Q: What does DFT (PBE) give for a sheet of AgF2?
A: The theoretical energy band gap is 0.0 eV.

Task: estimate the PBE+U result for NaMn2TlF7 in Imm2.
Answer: theoretical lowest unoccupied minus highest occupied band energy on the Brillouin-zone sampling grid (can exceed the band gap, 0 if smaller than 0.1 eV) 0.55 eV

Task: estimate the Stillinger-Weber (force field) result for Zn8S3Se3Te2 in P3m1.
Answer: volume 23 Å³/atom

Task: estimate the PET-MAD-S 1.6+D3(BJ) (machine-learned potential) result for HfPtS4 in C2/m.
Answer: lowest zone-center optical phonon frequency (negative if imaginary) -31.50 cm⁻¹

When unstrained BiSbTe3 (alloy, R-3m) is measured, the highest zone-centre phonon is 155.5 cm⁻¹ (Raman).
Q: What does CHGNet 0.3.0+D3(BJ) (machine-learned potential) give for BiSbTe3 in R3m ((0001) in-plane biaxial strain of -1.5%) (remark: without LO-TO splitting)?
A: The top zone-centre optical mode is 133 cm⁻¹.

Q: What does HSE06+D3(BJ) give for Mg3SeTe2 in Imm2 (uniaxially strained by +3% along [100])?
A: The theoretical lowest direct band-gap energy E_dir is 3.132 eV.

Task: estimate the DFT (PBE) result for Ta4Ru2C3N3 in P-62m (remark: doubtful).
Answer: electronic density of states near the Fermi level (within about 0.4 eV) 0.548 states/eV per atom

Q: What does r2SCAN meta-GGA give for Cd4S2SeTe in Pmmm?
A: The theoretical energy band gap is 0.0 eV.

Q: What does DFT (PBEsol) give for Rh2CdSn in Fm-3m?
A: The electronic density of states near the Fermi level (within about 0.2 eV) is 0.611 states/eV per atom and the average band velocity magnitude at EF is 3.794 10⁵ m/s.

Task: estimate the TPSS result for T2-V5B2Si ((001) in-plane biaxial strain of -2%).
Answer: electronic density of states near the Fermi level (within about 0.4 eV) 0.450 states/eV per atom

Task: estimate the DFT (PBE) result for InGaTe3 in P6_3/mmc.
Answer: enthalpy of formation -0.1 eV atom⁻¹

Q: What does PET-MAD-S 1.6 (machine-learned potential) give for ordered Ge0.75Si0.25 in P3m1 (uniaxially strained by -1.5% along [0001]) (remark: without LO-TO splitting)?
A: The top zone-centre optical mode is 400 cm⁻¹.

Q: What does DFT-LDA give for Rh2NiCu in Cm?
A: The volume is 12 Å³/atom.

Task: estimate the GLLB-SC result for Ga2AlN3 in P3m1 (at p = 9 GPa).
Answer: directionally averaged hole effective mass (harmonic mean) 0.677 m₀

Q: What does WC give for OsC2 in Pmmn?
A: The electronic density of states near the Fermi level (within about 0.4 eV) is 0.317 states/eV per atom.

Task: estimate the DFT (PBEsol) result for phenacite-type Ge3N4 (initially P63/m).
Answer: lowest zone-center optical phonon frequency (negative if imaginary) 104.9 cm⁻¹ and average high-frequency dielectric constant 5.183

When HfSi (Pnma) is measured, the volume is 16.97 Å³/atom (diffraction).
Task: estimate the r2SCAN meta-GGA result for HfSi in Cmmm.
Answer: volume 17 Å³/atom

Task: estimate the DFT (PBE) result for WRuO4 in Cmmm (-1.2% biaxial strain in the (001) plane).
Answer: a-axis length 6.735 Å, cell length b 6.826 Å, c 2.874 Å, mass per unit volume 8.769 g/cm^3, average distance from each atom to its closest neighbor 1.968 Å and shortest Ru–X distance (X in the first shell) 2.013 Å

Q: What does Stillinger-Weber (force field) give for Cd2HgZnSe4 in P3m1?
A: The K0 is 56 GPa.

Q: What does SevenNet-0 (machine-learned potential) give for HfW2VN2 in P4mm (remark: without LO-TO splitting)?
A: The top zone-centre optical mode is 738 cm⁻¹.

In the lab, unstrained WMoSe4 (alloy, P63/mmc) shows a smallest direct gap of 1.6 eV (80 K, reflectance).
Q: What does HSE06@PBE give for WMoSe4 in P-6m2 (+0.75% biaxial strain in the (0001) plane)?
A: The theoretical lowest direct band-gap energy E_dir is 1.883 eV.

Task: estimate the SCAN result for a 2D sheet of Sb2S3.
Answer: IP 6.1 eV

Q: What does DFT (PBE) give for Ge2ZrTiO6 in R3m?
A: The theoretical lowest direct band-gap energy E_dir is 2.572 eV.

Q: What does DFT (PBEsol) give for W2MoSi6 in C222?
A: The enthalpy of formation is -0.4 eV atom⁻¹.